Computed values

Formula & Space group & Functional & Result & expt. \\
\hline
Na$_{2}$V$_{3}$SeO$_{8}$ & R-3m & r2SCAN meta-GGA & highest spin moment of any atom 1.710 μB & - \\
K2CaC2O6 & R-3m & GGA-PBEsol & volume 13.7 A^3/atom & volume 13.76 Å³/atom (diffraction) \\
NbMo & Pm-3m & GGA-PBEsol & bulk elastic modulus 232 GPa & - \\
PbHfO$_{3}$ & I4/m & GGA-PBEsol & theoretical density 8.657 g cm⁻³; mean nearest-neighbour distance 2.014 Å; cell length a 13.00 Å; lattice constant c 3.939 Å; average nearest-neighbor distance at the 4-coordinate Hf site 1.997 Å & - \\